wurtz-stannite CdCu₂S₄Si, -0.75% [010] uniaxial strain by DFT-PBEsol (remark: without LO-TO splitting) => highest phonon wavenumber at q = 0 (without LO–TO splitting) 513 1/cm
Ru₂SbZr (P4/mmm) by DFT (r2SCAN) => ab-plane electron-phonon resistivity at 300 K 103.6 μΩ·cm, phonon resistivity ρph parallel to c at T = 300 K 31.27 μΩ·cm, λe-ph 0.559, electron MFP at 300 K 3.860 nm
Au2TiAl (Fm-3m) by DFT (r2SCAN) => density of states within about 0.2 eV of the Fermi energy 0.484 states/eV per atom, Fermi velocity averaged over the Fermi surface 4.574 10⁵ m/s
GaO₄Sr₂ (I4/mmm) by hybrid DFT (HSE06) => K0 116 GPa
Co₂MnPb (Fm-3m) by PBEsol+DMFT => highest long-lived on-site d-electron moment in the paramagnetic (PM) phase 3.663 Bohr magnetons, largest instantaneous d-shell magnetic moment 3.792 Bohr magnetons
GaW (Cmcm) by mBEEF => V/N 15 Å3/atom
titanium(IV) telluride (R-3m) by optB86b-vdW => lowest zone-centre optic mode frequency (negative when imaginary) 94.66 1/cm
Rb2HgF6 (Fm-3m) by HISS (remark: doubtful: the run may have ended in a false, metastable or unconverged electronic or spin state; without LO-TO splitting) => highest phonon wavenumber at q = 0 (without LO–TO splitting) 499 1/cm
K2SiAs2 (Ibam) by DFT-PBEsol => V/N 29 Å3/atom
Cs₂K₂Mg₄P₃Sb (I4mm) by DFT (r2SCAN) => lowest zone-centre optic mode frequency (negative when imaginary) 45.50 1/cm
fluorite-type Al₂Cu by EAM (force field) => energy per atom referenced to the I4/mcm structure 233.2 meV per atom
In2LuAlSe6 (R3) by DFT-PBEsol => Debye temperature from elastic constants 235.9 K
chalcopyrite-type ZGP by PET-OMAD-S (machine-learned potential) => V/N 20 Å3/atom; vs expt.: volume 20.05 Å³/atom (diffraction)
gallium monosulfide (P6₃/mmc) by HSE06+D3(BJ) (remark: doubtful: it includes the strain energy of another functional's geometry) => ΔHf -0.5 eV/atom; vs expt.: GaS (hexagonal, P63/mmc): formation enthalpy -209.2 kJ/mol, or -1.084 eV/atom (298 K)
FeNbO₆Pb₂ (P4/mmm) by hybrid DFT (HSE06) => lowest zone-centre optic mode frequency (negative when imaginary) -178.0 1/cm
H₆Na₂Pd (Fm-3m), +2% [001] uniaxial strain by r²SCAN+D3(BJ) => total energy per atom referenced to zero strain 0.513 meV per atom, uniaxial stress (tension positive) 0.812 GPa